Formula  Space group  Theory  Volume [Å³ per atom]  expt.
Ba2Mn2Bi2O  P63/mmc  r²SCAN+rVV10  28.3  volume 28.68 Å³/atom (diffraction)